Calculated properties

Rb2Zn2OS2 (space group C2/m), neutral S interstitial, 28-atom cell
functional: GW (G0W0 from r2SCAN)
calculated widest gap near the Fermi level: 3.055 eV
calculated gap between filled and empty levels: 3.055 eV

TlMnAlF6 (space group P312), Cl substituting for F, 1 in 18
functional: HISS
calculated widest gap near the Fermi level: 5.914 eV
calculated gap between filled and empty levels: 5.914 eV
net spin moment of the cell: 15 μB
largest spin moment on one atom: 4.483 μB

TlPO4 (space group Cmcm), In_Tl center, substituted fraction x = 1/6
functional: HSE06 hybrid DFT
calculated widest gap near the Fermi level: 2.772 eV
calculated gap between filled and empty levels: 2.772 eV

CdPdPt2O6 (cadmium palladium platinum oxide) (space group Cmmm), Al_Cd center, substituted fraction x = 1/4
functional: DFT (PBEsol)
calculated widest gap near the Fermi level: 0.635 eV
calculated gap between filled and empty levels: 0.000 eV

UPb2TeO8 (space group P21/c)
functional: HSE06 hybrid DFT
calculated widest gap near the Fermi level: 3.683 eV
calculated gap between filled and empty levels: 3.683 eV

Rb2PtC4N4 (space group C2/c)
functional: HSE06 hybrid DFT
calculated widest gap near the Fermi level: 3.818 eV
calculated gap between filled and empty levels: 3.818 eV

CuHg2GaSe4 (space group I-42m), Sb substituting for Hg, 1 in 8
functional: MS0
calculated widest gap near the Fermi level: 0.209 eV
calculated gap between filled and empty levels: 0.000 eV

Pt3SeS5, Sb_Pt center (next to 6 S) in a sheet, substituted fraction x = 1/9
functional: r2SCAN meta-GGA
calculated widest gap near the Fermi level: 1.607 eV
calculated gap between filled and empty levels: 0.151 eV

InBiS, sheet
functional: r2SCAN meta-GGA
calculated widest gap near the Fermi level: 1.613 eV
calculated gap between filled and empty levels: 1.613 eV

AlCl3, Sn substituting for Al in a sheet, 1 in 8
functional: HISS
calculated widest gap near the Fermi level: 3.467 eV
calculated gap between filled and empty levels: 1.341 eV
net spin moment of the cell: 1 μB
largest spin moment on one atom: 0.330 μB

ordered Hf0.5Zr0.25Ti0.25Se2 (space group C2/m)
functional: HSE06+D3(BJ)
calculated widest gap near the Fermi level: 0.766 eV
calculated gap between filled and empty levels: 0.766 eV

tetragonal BaTiO3 (space group P4mm), Hf substituting for Ti, 1 in 8
functional: sX-LDA
calculated widest gap near the Fermi level: 3.466 eV
calculated gap between filled and empty levels: 3.466 eV
experimental value: BaTiO3 (P4mm): band gap = 3.3 eV (n-type)

YSeF (space group P4/nmm), O_F center, substituted fraction x = 1/16
functional: HSE06 hybrid DFT
calculated widest gap near the Fermi level: 1.895 eV
calculated gap between filled and empty levels: 0.000 eV

GaS (gallium sulfide) (space group Pnnm), P_S center, substituted fraction x = 1/16
functional: HSE06 hybrid DFT
calculated widest gap near the Fermi level: 2.150 eV
calculated gap between filled and empty levels: 0.000 eV
experimental value: undoped GaS (β): band gap = 2.5 eV (indirect)

GeSi15 (space group Pmm2)
functional: EV93
calculated widest gap near the Fermi level: 0.869 eV
calculated gap between filled and empty levels: 0.869 eV

Al7P6Sb (space group R3)
functional: HSE06 hybrid DFT
calculated widest gap near the Fermi level: 2.098 eV
calculated gap between filled and empty levels: 2.098 eV

MoNCl3 (space group P-1), Va_Mo^{×} center (site 2 of 2), 40-atom host supercell
functional: B3LYP
calculated widest gap near the Fermi level: 2.059 eV
calculated gap between filled and empty levels: 2.059 eV

YTl2BiS4 (yttrium thallium bismuth sulfide) (space group P2/m)
functional: TASK
calculated widest gap near the Fermi level: 1.955 eV
calculated gap between filled and empty levels: 1.955 eV

SrCaPI (space group R3m)
functional: DD-r2SCANH
calculated widest gap near the Fermi level: 2.810 eV
calculated gap between filled and empty levels: 2.810 eV

Y2Sc3In2N7 (yttrium scandium indium nitride) (space group R3m), O_N center (site 3 of 7), substituted fraction x = 1/21
functional: r2SCAN meta-GGA
calculated widest gap near the Fermi level: 1.101 eV
calculated gap between filled and empty levels: 0.000 eV

ordered Cd0.5Hg0.5Te (space group P3m1), Zn_Hg center (site 2 of 2), substituted fraction x = 1/8
functional: HSE06 hybrid DFT
calculated widest gap near the Fermi level: 0.733 eV
calculated gap between filled and empty levels: 0.733 eV

Y2CoS2Te2O14 (space group P-1)
functional: DFT (PBEsol)
remark: doubtful
calculated widest gap near the Fermi level: 1.213 eV

CdZn5S6 (cadmium zinc sulfide) (space group R3)
functional: HSE06 hybrid DFT
calculated widest gap near the Fermi level: 3.136 eV
calculated gap between filled and empty levels: 3.136 eV

Ba4SrTe5 (space group R-3m)
functional: HSE06 hybrid DFT
calculated widest gap near the Fermi level: 2.317 eV
calculated gap between filled and empty levels: 2.317 eV

CaInCl3 (calcium indium chloride) (space group Cmcm)
functional: HSE06 hybrid DFT
calculated widest gap near the Fermi level: 4.263 eV
calculated gap between filled and empty levels: 4.263 eV

ZnSnSb2 (zinc tin antimonide) (space group I-42d), vanadium on the Sn site, substituted fraction x = 1/8
functional: HSE06 hybrid DFT
remark: doubtful: the moment doesn't fit the electron count, so bands are partly filled on this k-mesh
calculated widest gap near the Fermi level: 0.742 eV
calculated gap between filled and empty levels: 0.000 eV
net spin moment of the cell: 1.75 μB
largest spin moment on one atom: 2.244 μB
experimental value: undoped ZnSnSb2 (I-42d): band gap = 0.4 eV

rhombohedral LaAlO3 (space group R-3c), Zn_Al center, substituted fraction x = 1/14
functional: r2SCAN meta-GGA
calculated widest gap near the Fermi level: 4.308 eV
calculated gap between filled and empty levels: 0.000 eV
experimental value: undoped LaAlO3 (R-3c): band gap = 5.6 eV (single crystal, optical measurement)

Rb4AuICl2 (space group P2/m)
functional: HSE06 hybrid DFT
calculated widest gap near the Fermi level: 3.713 eV
calculated gap between filled and empty levels: 3.713 eV

C (space group Fd-3m)
functional: PBEsol+D3(BJ)
calculated widest gap near the Fermi level: 4.041 eV
calculated gap between filled and empty levels: 4.041 eV
experimental value: band gap = 5.5 eV (diamond, 300 K)

ordered W0.75Mo0.25S0.25Se1.75 (space group Cm), Va_W^{×} center (next to 6 Se), 24-atom host supercell
functional: HSE06+D3(BJ)
calculated widest gap near the Fermi level: 0.235 eV
calculated gap between filled and empty levels: 0.156 eV

ordered InTe0.25Se0.375S0.375, N_Se center (site 3 of 3) in a sheet, substituted fraction x = 1/6
functional: HSEsol
remark: doubtful
calculated widest gap near the Fermi level: 1.032 eV

Mg2Cd3HgS6 (space group Cm), As substituting for S (next to 3 Cd and 1 Mg), 1 in 18
functional: DSH
remark: doubtful
calculated widest gap near the Fermi level: 1.042 eV
calculated gap between filled and empty levels: 1.042 eV